wurtzite InP [P63mc]
functional: DFT-PBE
K0: 59 GPa
experiment: InP (F-43m): bulk modulus = 71.1 GPa

Sc2InGaO6 [P1], P1 order with 57% unlike pairs
functional: SevenNet-0 (machine-learned potential)
K0: 118 GPa

FeNi7 [Cmmm]
functional: EAM (force field)
K0: 170 GPa

NbAs [I41md]
functional: DFT-PBEsol
K0: 170 GPa
experiment: bulk modulus = 180 GPa (tetragonal, high-pressure XRD)

InAlP2 [P3m1]
functional: DFT-r2SCAN
K0: 78 GPa

CsRbZrCl6 [F-43m]
functional: PET-OMAD-S (machine-learned potential)
K0: 13 GPa

ordered AlAs0.5Sb0.5 [P-4m2]
functional: DFT (LDA)
K0: 65 GPa

Ni4N [Pm-3m]
functional: DFT-PBE
K0: 205 GPa